PBEsol gives c-BN (remark: without LO-TO splitting) a highest zone-center phonon frequency of 1047 cm⁻¹. Measurements on it find a highest zone-centre phonon of 1055 cm⁻¹ (zinc blende, UV Raman).